Simulation summary

VCd12 (Im-3) by r2SCAN => magnetic moment 0.24 μB/atom
NiAg2Mn2O6 (R-3) by rSCAN (remark: not the ground state) => maximum atom-resolved spin moment 2.886 Bohr magnetons
CrMoRu6 (P-6m2), +2% uniaxial strain along [11-20] by PBEsol => density of electronic states g(E) within roughly 0.2 eV on either side of the Fermi level 1.071 states/eV per atom, ΔE vs. the undeformed cell 7.246 meV/atom, uniaxial tensile stress (negative in compression) 8.265 GPa
CaAgAsS4 (C2) by PET-MAD-S 1.6 (machine-learned potential) => enthalpy of formation -0.76 eV/atom
InGaS3 (Cmc2_1), +1% uniaxial strain along [001] by r2SCAN+D3(BJ) => a-axis length 3.754 angstrom, unit-cell edge length b 19.16 angstrom, unit cell dimension c 6.215 angstrom, density ρ 4.171 g/cc, average nearest-neighbor distance ⟨dNN⟩ 2.331 angstrom, minimum distance from In to its nearest neighbors 2.546 angstrom; vs expt.: InGaS3 (Cmc21): a = 3.811, b = 19.06, c = 6.194 Å (on the paper's own axes)
CdGeCl4 (C2/m) by DD-PBE0 => computed electronic band gap 4.59 eV
Ni3Sn (Fm-3m) by SevenNet-l3i5 (machine-learned potential) => V/N 13.0 A^3/atom; vs expt.: volume = 13.37 Å³/atom (diffraction)
Sr2Cu3GaSn4 (P-4m2) by r2SCAN => enthalpy of formation -0.38 eV/atom
Ta7Ni (Im-3m) by PET-OMat-S (machine-learned potential) => enthalpy of formation 0.01 eV/atom
Ti3Te4 (R-3), -1% biaxial strain in the (0001) plane by HSE06 => V/N 28.0 A^3/atom
Ba3ZrTi2O9 (Amm2), +1% biaxial strain in the (001) plane by AK13 (remark: doubtful) => hole effective mass (harmonic mean over directions) 1.724 m0
CrPt2In (P4/mmm) by r2SCAN+SOC => computed electronic band gap 0.00 eV